Calculated properties

## Sc3TiSn2N2 (P3m1), -0.8% biaxial strain in the (0001) plane
HSE results
mean atomic volume: 16 Å3/atom

## Ga5N3PAs (R3m)
GGA-PBEsol results
mean atomic volume: 15 Å3/atom

## LaAg2GeSb (P4/nmm)
r²SCAN results
mean atomic volume: 23 Å3/atom

## ZnAuSb (P63mc)
MACE-MPA-0 (machine-learned potential) results
mean atomic volume: 22 Å3/atom

## AlSBr (P21/m)
rev-vdW-DF2 results
mean atomic volume: 26 Å3/atom

## Kr (Fm-3m), under an applied pressure of 8 GPa
r2SCAN+D3(BJ) results
mean atomic volume: 29 Å3/atom

## C3H3N3S3 (P-1)
LDA results
mean atomic volume: 12 Å3/atom
observed: volume = 13.54 Å³/atom (173 K, diffraction)

## Ru3Ir (Immm)
GGA-PBEsol results
mean atomic volume: 14 Å3/atom

## Cs2CrClBr5 (I4mm)
GGA-PBEsol results
mean atomic volume: 31 Å3/atom

## W3AgO8 (C2/m)
GGA-PBEsol results
mean atomic volume: 26 Å3/atom

## PbS2 (Fm-3m)
r²SCAN results
mean atomic volume: 25 Å3/atom

## CsPdO6Br (P312)
vdW-DF-cx results
mean atomic volume: 16 Å3/atom